Calculated properties

crystal & symmetry & functional & volume per atom [Å³ per atom] & experiment \\
\hline
R-Nb2O5 & - & DFT-PBEsol & 13.9 & volume = 14.64 Å³/atom (diffraction) \\
Au2Ga4Sr3 & C2/m & DFT-r2SCAN & 25.1 & - \\
Rb8K4AsP3 & Imm2 & DFT-r2SCAN & 39.0 & - \\
Ag3Al2Cu3Ni2 & Pm & EAM (force field) & 14.5 & - \\
Ba3S5Si & P-43m & DFT-PBEsol & 30.6 & Ba3S5Si (Pnma): volume = 27.44 Å³/atom (diffraction) \\
CrMo2CN2 & P-6m2 & DFT-r2SCAN & 9.5 & - \\
BiInS3 & Cm & SevenNet-l3i5+D3(BJ) (machine-learned potential) & 23.4 & - \\
Ag2CoY8 & C2/m & DFT-r2SCAN & 26.8 & - \\
AgAlSe2 & P-4m2 & DFT (LDA) & 23.4 & AgAlSe2 (I-42d): volume = 23.83 Å³/atom (diffraction) \\
HfH2S2 & C2/m & r2SCAN+D3(BJ) & 18.9 & - \\
AgI3Na2 & C2/m & DFT-r2SCAN & 32.0 & - \\
In3Ga3SeTe5 & Cm & r2SCAN+D4 & 32.4 & - \\